Q: What does r2SCAN give for Ti3In (space group I4/mmm, No. 139)?
A: The largest atomic moment is 0.79 μB, the magnetisation is 0.00 T and the size of the spin polarisation at Fermi level is 0.00 %.

Q: What does r2SCAN+U give for Ca2AgNi2V2O8(AsO4) (space group P21/c, No. 14)?
A: The formation energy is -2.14 eV per atom.

Experimentally, Th3P4 (I-43d) has a volume of 22.72 Å³/atom (diffraction).
Q: What does HSE06 give for Th3P4 (space group I-43d, No. 220)?
A: The volume is 22.9 Å³ per atom.

Task: estimate the phonons alone in r2SCAN, at 300 K result for ScTiRu2 (space group Fm-3m) (spin-orbit: if heavy).
Answer: phonon-limited resistivity at 300 K in r2SCAN, with any correction for spin-orbit coupling 5.88 μΩ cm and mean free path of electrons at 300 K in r2SCAN, with any correction for spin-orbit coupling 18.2 nm

In the lab, MoS2 (R3m) shows a volume of 17.68 Å³/atom (diffraction).
Q: What does r2SCAN+rVV10 give for rhombohedral MoS2?
A: The volume is 18.0 Å³ per atom.

Task: estimate the r2SCAN+rVV10, from the Fermi surface result for W3O6(P2O7) (space group Pnma, No. 62).
Answer: mean plasma frequency 2.19 eV

Q: What does r2SCAN+rVV10 give for a (021) slab of super-Cmcm InSb?
A: The surface energy is 0.48 J/m².

Q: What does r2SCAN give for Tb6BeI12 (space group R-3)?
A: The formation energy is -1.40 eV per atom.

When YFeO3 (Pnma) is measured, the band gap is 2.6 eV.
Task: estimate the r2SCANh result for YFeO3 (space group R3c, No. 161).
Answer: calculated band gap 3.41 eV

Q: What does r2SCANh give for Ti2PoO6 (space group C2)?
A: The static dielectric constant is 54.5.

Task: estimate the r2SCAN+rVV10 result for NaYMg2Cd4Te8 (space group P-3m1).
Answer: magnetic moment 0.00 μB per atom

Task: estimate the a model fitted to full electron-phonon transport (PBEsol, on bands fitted to HSE06's) result for GeSi4O2S4 (space group I-4m2, No. 119) (carriers: both).
Answer: best power factor with electrons, as a mean over directions, by a model fitted to full matrix elements 6.9 μW/(cm K²) and best power factor with holes, as a mean over directions, by a model fitted to full matrix elements 5.5 μW/(cm K²)

Task: estimate the r2SCAN+rVV10 result for the (100) surface of LiBiTe2 (space group I41/amd).
Answer: surface energy 0.32 J/m²

Q: What does r2SCAN+rVV10 give for HP-Bi2O3?
A: The largest acousto-optic figure of merit for longitudinal sound is 48.70 10⁻¹⁵ s³/kg, the largest Brillouin figure n⁷p²/ρv is 898.3 10⁻⁹ m² s/kg, the change of the mean refractive index with pressure is 29.21 10⁻³ per GPa and the largest stress-optic coefficient is 8.28 per TPa.

Q: What does PBEsol give for a (0001) slab of Li2ScAg11B4 (space group P-3m1, No. 164)?
A: The surface energy is 0.65 J/m².

Q: What does HSE06 give for Cd2TiNbO6 (space group R-3)?
A: The calculated band gap is 3.00 eV.